Lattice constant c: theory against experiment

KNbS2 (P63/mmc). Measurements give 16.22 Å (diffraction). Calculations give 15.43 Å with PBEsol and 15.54 Å with r²SCAN.

tetragonal PdO. Measurements give 5.327 Å (0% H2O end of hydrated oxide series, X-ray diffraction), 5.33 Å (tetragonal) and 5.32 Å (PtS type). Calculations give 5.371 Å with r²SCAN, 5.341 Å with PBEsol and 5.407 Å with PBE.

SiH (P-3m1). In the lab it is 5.4 Å (diffraction). Calculations give 4.933 Å with r2SCAN+D3(BJ) and 4.961 Å with r2SCAN+rVV10.

TbCo9Si4 (I4/mcm). In the lab it is 11.488 Å (diffraction) and 11.479 Å (polycrystal, 295 K, powder X-ray diffraction). Calculations give 11.43 Å with PBE.

GdH3O3 (P63/m). Measurements give 3.61 Å (hexagonal), 3.63 Å and 3.631 Å (diffraction). Calculations give 3.621 Å with PBE.

Zn2Mo3O8 (P63mc). Measurements give 9.912 Å (18 K, diffraction) and 9.934 Å (293 K, diffraction). Calculations give 9.933 Å with r²SCAN, 9.973 Å with HSE06 and 10.07 Å with PBE.

CeOBiS2 (P4/nmm). Measurements give 13.573 Å (single crystal, 293 K, single-crystal X-ray diffraction) and 13.49 Å (single crystal, 295 K, single-crystal X-ray diffraction). Calculations give 13.47 Å with rev-vdW-DF2 and 13.38 Å with PBEsol.

SrCd2P2 (P-3m1). Experiment gives 7.269 Å (powder, Guinier X-ray diffraction). Calculations give 7.319 Å with PBE, 7.191 Å with PBEsol and 7.302 Å with r²SCAN.

scheelite-type PbWO4 (I41/a). Experiment gives 12.063 Å (290 K, diffraction). Calculations give 11.91 Å with PBEsol, 12.11 Å with HSE06 and 12.27 Å with PBE.

ScAuSi (P-6m2). In the lab it is 6.803 Å (diffraction). Calculations give 6.855 Å with PBE and 6.88 Å with r²SCAN.

CaFe4Al8 (I4/mmm). Experiment gives 5.077 Å (single crystal, 295 K, single-crystal XRD) and 4.89 Å (ThMn12 type, X-ray diffraction). Calculations give 5.028 Å with r²SCAN.

CsPrS2 (P63/mmc). Experiment gives 16.02 Å. Calculations give 15.81 Å with PBEsol.